Simulation summary

crystal	space group	system	functional	remark	result	measured
SnAu2Sb	R-3m, #166	+1.5% biaxial strain in the (11-20) plane	PBEsol	-	cell volume per atom 22.8 Å³ per atom	-
alpha-ZnP2	P43212	+3% biaxial strain in the (001) plane	PBEsol	doubtful	ε(0) 11.4	unstrained ZnP2 (P21/c): static permittivity 9.1 (along a)
Cd2BeS2Se	Imm2, #44	-	r²SCAN	-	E_form -0.81 eV atom⁻¹	-
Pt2HfS3Se3	Cm, #8	-	HSE06+D3(BJ)	-	cell volume per atom 20.1 Å³ per atom	-
Ga3ZnBa	I-4m2, #119	-	r²SCAN	-	ρ_calc 6.207 g/cm³; mean nearest-neighbour distance 2.808 Å; a 4.503 Å; cell parameter along the c axis 10.87 Å; mean distance between the Ga site and its first-shell neighbors 2.648 Å	-
vanadium(V) fluoride (VF5)	P4/n, #85	-	HSE06+D3	-	calculated band gap E_g 5.30 eV	-
ScKSe2	R-3m, #166	-	r²SCAN	-	average ε_∞ 5.775; mean long-wavelength refractive index 2.403	-
D03 triiron aluminide	-	+3.6% biaxial strain in the (111) plane	r²SCAN	-	density of states N(E) averaged over approximately E_F ± 0.2 eV 0.720 states/eV per atom; Fermi velocity averaged over the Fermi surface 3.524 10⁵ m/s; spin polarization around the Fermi energy -53.92 %; largest single-site spin moment (m_max) 2.727 μB; ΔE vs. the undeformed cell 25.03 meV per atom; ⟨σ_∥⟩ (tension positive) 9.836 GPa	unstrained Fe3Al (Fm-3m): ordered moment 1.5 μB (for Fe)
Li2K3I5	Imm2, #44	-	LDA	doubtful	m_h* (harmonic average over directions) 1.523 m_0	-
In3GaAsP3	R3m	-	BLYP	-	calculated band gap E_g 0.00 eV	-
Ni8Ru	I4/mmm, #139	-	PBEsol	without LO-TO splitting	highest Γ-point phonon frequency 281 cm⁻¹	-
SrAg4P2	R-3m, #166	-	HISS	-	G_H 29.08 GPa; modulus of elasticity (Hill average) 76.75 GPa; C11 135.3 GPa; C12 65.43 GPa; C13 37.00 GPa; C33 103.3 GPa	-
Mn2FeSi	P4/mmm	on the lattice of Mn2FeZn	PBEsol	-	density of states N(E) averaged over approximately E_F ± 0.2 eV 1.060 states/eV per atom; Fermi velocity averaged over the Fermi surface 2.485 10⁵ m/s; spin polarization around the Fermi energy -15.64 %; largest single-site spin moment (m_max) 2.131 μB	-
NiAg7	Fm-3m	-	EAM (force field)	-	lowest ω_opt(Γ) (< 0 if imaginary) 58.17 cm⁻¹	-
ZnHg3STe3	R3m, #160	-	Stillinger-Weber (force field)	-	bulk modulus K 50 GPa	-
Cu2Ni3Co	P2/m, #10	-	PBEsol	without LO-TO splitting	highest Γ-point phonon frequency 295 cm⁻¹	-
Mo3Ta2Ti	P4/mmm, #123	-	r²SCAN	without LO-TO splitting	highest Γ-point phonon frequency 268 cm⁻¹	-
Cd2YSbO6	R3, #146	+1.5% shear strain between [0001] and [11-20]	r²SCAN	-	ΔE vs. the undeformed cell 0.695 meV per atom; stress in shear 1.129 GPa	-
AlIn2YN4	I-4, #82	-	r²SCAN	-	CBM effective mass 0.27 m_0	-
half-Heusler SnPdZr	-	-1% biaxial strain in the (111) plane	GW (G0W0 from PBEsol)	-	calculated band gap E_g 0.66 eV	-
BiNi6V	P4/mmm, #123	-2% biaxial strain in the (001) plane	PBEsol	-	calculated band gap E_g 0.00 eV	-
Mg2SeS	Pmc21, #26	-	LDA	-	cell volume per atom 24.0 Å³ per atom	-
RhTiZr	P4/nmm, #129	-	r²SCAN	without LO-TO splitting	highest Γ-point phonon frequency 300 cm⁻¹	-
Ga7NSb6	R3m	-	PBEsol	-	cell volume per atom 26.1 Å³ per atom	-
SnTiS4	P2221, #17	-	PET-MAD-S 1.6 (machine-learned potential)	without LO-TO splitting	highest Γ-point phonon frequency 418 cm⁻¹	-
FeCu	Cmmm, #65	-	PBEsol	without LO-TO splitting	highest Γ-point phonon frequency 287 cm⁻¹	-
SnPb4Te5	R-3m, #166	-2% biaxial strain in the (0001) plane	r²SCAN	-	ε_⊥ (normal to the (0001) plane) 2.008 %	-
InAl4SbAs4	R3m	-	PBEsol	without LO-TO splitting	highest Γ-point phonon frequency 372 cm⁻¹	-
ZnCdSe2	P4/mmm	-	PET-OMat-S (machine-learned potential)	-	cell volume per atom 21.8 Å³ per atom	-
Li2CaBr4	C2/m	-	PBEsol	without LO-TO splitting	highest Γ-point phonon frequency 353 cm⁻¹	-
NaMgAgF6	P312	-	HSE06	doubtful: the cells may be in different spin or electronic states, so their differences needn't come from the stated change	calculated band gap E_g 0.00 eV	-
AlIrTaLi	F-43m, #216	+4.5% biaxial strain in the (001) plane	r2SCAN+D3(BJ)	doubtful	average ε_∞ 19.59; mean long-wavelength refractive index 4.426	-